DFT results

Formula & Symmetry & System & Theory & Remark & Result & experiment \\
\hline
C10HgMn2O10 & P-1 & - & rev-vdW-DF2 & - & reciprocal of the direction-averaged inverse hole effective mass 3.816 m_e & - \\
TiCoIrAl & P4_222 & using the TiCoNiAl cell parameters & HSE06 hybrid DFT & - & magnetization M 0.2 μ_B/atom & - \\
Au4CuIn5 & P3m1 & - & PET-OMat-S (machine-learned potential) & - & cell volume per atom 24 Å³/atom & - \\
C6H4N2Se & P2_1/c & at 3 GPa & rVV10 & - & cell volume per atom 10 Å³/atom & C6H4N2Se (P21/c) at ambient pressure: volume = 12.63 Å³/atom (291 K, diffraction) \\
Ba2SeH2 & I4/mmm & -1.6% uniaxial strain along [100] & ωB97X & - & calculated energy gap 7.5 eV & - \\
NbRe2S4Se2 & P3m1 & - & BEEF-vdW & - & cell volume per atom 21 Å³/atom & - \\
Mg7SnO8 & R-3m & - & LMBJ & doubtful: the gap is so narrow that the bands may be inverted & reciprocal of the direction-averaged inverse hole effective mass 0.794 m_e & - \\
NaLiAuF6 & P-31c & - & r2SCAN meta-GGA & - & crystal density 4.929 g cm⁻³; average nearest-neighbor distance ⟨dNN⟩ 2.040 angstrom; unit-cell edge length a 5.232 angstrom; mean bond length between the Au site and its 6 nearest neighbours 2.015 angstrom & - \\
CdHgGe2P3As & P1 & - & r2SCAN meta-GGA & - & absorption edge at α = 10 μm⁻¹ 1.691 eV; reflectivity R(λ = 589 nm) 43.16 %; n(589 nm) 4.225; k (589 nm) 1.560; n(193 nm) 1.454; k (193 nm) 2.342 & - \\
Pt5CuP & P4/mmm & - & DFT-LDA & - & N(E) within ~0.2 eV of EF 0.736 states/eV per atom & - \\
Ta4Ge3P & R-3m & - & DFT-LDA & doubtful: it includes the strain energy of another functional's geometry & ΔEf -0.1 eV atom⁻¹ & - \\
Pt3AuGa4 & P4/mmm & - & PET-OMAD-S (machine-learned potential) & doubtful: it relaxed to a cell whose proportions differ from the given one's by over 8% & C44 19.17 GPa; νH 0.449; polycrystalline P-wave velocity 3.472 km/s; polycrystalline transverse sound velocity 1.059 km/s; Debye temperature ΘD from the average sound velocity 145.0 K & - \\
AuHg2AlS4 & I-42m & - & DFT (PBEsol) & - & ΔEf -0.4 eV atom⁻¹ & - \\
Co4Pd5PtNi2 & P1 & 25% unlike-species pairs, P1 ordering & WC & - & calculated energy gap 0.0 eV & - \\
Na2Mg2AsP & P-4m2 & on the lattice of Na2Cd2AsP & PBEsol+D3 & - & calculated energy gap 1.1 eV & - \\
Y6Co4AgAu & I4/mmm & - & HSEsol & - & N(E) within ~0.4 eV of EF 0.468 states/eV per atom; spin polarisation of the electronic states near the Fermi level 22.30 %; largest single-site spin moment (m_max) 1.653 μ_B & - \\
MgSc2Pb2 & P4/mbm & - & SevenNet-l3i5 (machine-learned potential) & - & lowest ω_opt(Γ) (< 0 if imaginary) 48.18 1/cm & - \\
V5S8 (pentavanadium octasulfide) & C2/m & under biaxial strain of +1% in the (100) plane & MACE-MPA-0 (machine-learned potential) & - & cell volume per atom 17 Å³/atom & - \\
PbC2O4 (lead oxalate) & C2/c & +1.6% equibiaxial strain in (010), other strain components zero & r2SCAN+rVV10 & doubtful & CBM effective mass 3.28 m_e & - \\
Ag2SiO3 (silver metasilicate) & P2_12_12_1 & under biaxial strain of +1.5% in the (001) plane & DFT (PBEsol) & - & cell volume per atom 13 Å³/atom & unstrained Ag2SiO3 (P212121): volume = 13.35 Å³/atom (diffraction) \\
LiLu2NbO6 & P21/c & -0.8% biaxial strain in the (010) plane & r2SCAN+SOC & - & strain energy Es 0.777 meV/atom; mean in-plane normal stress in the tension-positive convention -1.365 GPa & - \\
monoclinic HfO2 & P21/c & +3% shear strain between [010] and [001] & r2SCAN meta-GGA & - & CBM effective mass 1.39 m_e & - \\
TiNbSn2As2 & P4mm & under biaxial strain of +3% in the (001) plane & HSE06 hybrid DFT & - & calculated energy gap 0.0 eV & - \\
Fe5Co2Ni & R3m & under biaxial strain of +3.6% in the (0001) plane & DFT (PBEsol) & - & N(E) within ~0.2 eV of EF 1.085 states/eV per atom; spin polarisation of the electronic states near the Fermi level -66.40 %; largest single-site spin moment (m_max) 2.690 μ_B; strain energy Es 37.63 meV/atom; mean in-plane normal stress in the tension-positive convention 14.16 GPa & - \\